- (11-20)-oriented HfWN2 surface (#187), d_slab = 8.8 Å: LDA near-Fermi-level density of states (DOS, window half-width ≈ 0.2 eV) 0.463 states/eV per atom
- (001)-oriented HfTa2Si6 surface (#21), d_slab = 6.6 Å: PBEsol near-Fermi-level density of states (DOS, window half-width ≈ 0.2 eV) 0.903 states/eV per atom
- AlBN2 (#156), neutral boron vacancy (VB), -1.6% biaxial strain in the (0001) plane, 36-atom supercell: PBEsol theoretical widest gap in the density of states around E_F 3.515 eV, theoretical E_LUMO − E_HOMO 0.000 eV
- (110)-oriented lutetium niobate surface (#141), d_slab = 10.1 Å: HSE06@PBE electron affinity χ 2.95 eV
- chromium(II,III) fluoride (#15): LDA highest spin magnetic moment among all atomic sites 2.846 μ_B; vs experimental value: ordered moment 3.59 μB (for Cr, the larger of two sites', assigned to Cr²⁺, at 2 K, by neutron diffraction, on a powder)
- (100)-oriented ordered AlP0.6As0.4 surface (#44), d_slab = 5.9 Å: vdW-DF-cx electron affinity χ 5.19 eV
- NbNiSi (P42/mmc), (101) surface, 6.6 Å film: PBE near-Fermi-level density of states (DOS, window half-width ≈ 0.2 eV) 1.101 states/eV per atom
- (0001)-oriented hexagonal chromium disilicide surface, d_slab = 10.6 Å: MACE-MPA-0 (machine-learned potential) surface energy γ 1.65 J/m2
- Sn3GeTe2Se2 (#8): PBEsol (remark: doubtful) ΔE_mix vs. R3m Sn3GeTe4 and R3m Sn3GeSe4 13.58 meV/atom
- AlGaO3 (#155), neutral oxygen vacancy (VO) (site 2 of 2), 40-site supercell: HSE06@PBE theoretical widest gap in the density of states around E_F 4.428 eV, theoretical E_LUMO − E_HOMO 4.428 eV; vs experimental value: AlGaO3 (alloy, R-3c): band gap 6.45 eV (film, XPS energy-loss onset)
- Td-tungsten ditelluride, free-standing 2D crystal, 2-layer: PBEsol electron work function 4.32 eV; vs experimental value: WTe2 (Pmn21): work function 4.9 eV ((001) face, laser ARPES)
- FePdAs2Se2 (P21): MACE-MPA-0 (machine-learned potential) (remark: without LO-TO splitting) ω_max(Γ) 231 1/cm
- ordered In0.8Ga0.2Sb (#160): PBE a 4.637 angstrom, lattice constant c 56.76 angstrom, density 5.362 g/cm3, mean nearest-neighbor separation 2.817 angstrom, shortest nearest-neighbor distance 2.702 angstrom
- Mg2Pb (Fm-3m), (111) surface, 12.0 Å film: PBEsol surface energy γ 0.46 J/m2
- GST124 (#160), free-standing 2D crystal, 2-layer: HSE06 (remark: doubtful) E_vac − E_VBM 5.33 eV
- LiTiO2, (001) film, about 8 Å thick, with Ni for the outermost Ti: PBEsol mean nearest-neighbor separation 1.978 angstrom, out-of-plane distance between the outermost atoms 7.054 angstrom, distance from a substituent to the closest unsubstituted atom of the slab 2.015 angstrom
- orthorhombic magnesium germanium nitride (#33), carbon dopant on a nitrogen site (CN) (site 2 of 2), on 1 of 16 sublattice sites: LDA M_tot per cell 1 μ_B, highest spin magnetic moment among all atomic sites 0.221 μ_B
- GaAlN2, (11-20) film, about 8 Å thick, with Y for the outermost Al: PBEsol electron affinity χ 2.00 eV
- HfTa3WC5 (Imm2): PBEsol formation energy per atom -0.58 eV atom⁻¹
- Nb5VN3 (#8): PBE formation energy per atom -0.93 eV atom⁻¹
- (001)-oriented rock-salt lead telluride surface (#225), d_slab = 9.7 Å: LDA electron affinity χ 4.07 eV; vs experimental value: PbTe (Fm-3m): electron affinity 4.6 eV
- Mg5Cd2O7 (#12): PBEsol a 9.829 angstrom, b-axis lattice constant 4.395 angstrom, lattice constant c 6.898 angstrom
- wurtzite cadmium oxide (#186), neutral cadmium vacancy (VCd), 36-atom supercell, O-rich conditions: MACE-MPA-0+D3(BJ) (machine-learned potential) E_form 2.12 eV
- (100)-oriented LaRhGe3 surface (#107), d_slab = 6.6 Å: LDA near-Fermi-level density of states (DOS, window half-width ≈ 0.2 eV) 0.383 states/eV per atom